How well do first-principles methods describe PuRu2 (Fd-3m)?

Volume: lab: 17.38 Å³/atom (diffraction) | calculated: GGA-PBE 17.67 Å³/atom; GGA-PBEsol 16.85 Å³/atom; PET-OMat-S (machine-learned potential) 17.5 Å³/atom; SOGGA 16.59 Å³/atom; r²SCAN 17.8 Å³/atom
Density: lab: 14.06 g/cm³ (Cu2Mg type, Pu-rich, X-ray density) | calculated: r²SCAN 13.88 g/cm³; GGA-PBE 13.98 g/cm³; GGA-PBEsol 14.66 g/cm³
Band gap: lab: 0 eV (MgCu2 type, metallic, no gap) | calculated: GGA-PBE 0.00 eV; SOGGA 0.00 eV; optB86b-vdW 0.00 eV; r²SCAN 0.00 eV; GGA-PBEsol 0.00 eV; PBEsol+SOC 0.00 eV
Lattice constant a: lab: 7.476 Å (Cu2Mg type, Pu-rich) | calculated: GGA-PBEsol 7.394 Å